HSE run on pyrite-type RuTe2, under 3 GPa finished: calculated band gap = 0.68 eV [experimental value: RuTe2 (Pa-3) at ambient pressure: band gap = 0.39 eV (single crystal, optical absorption)]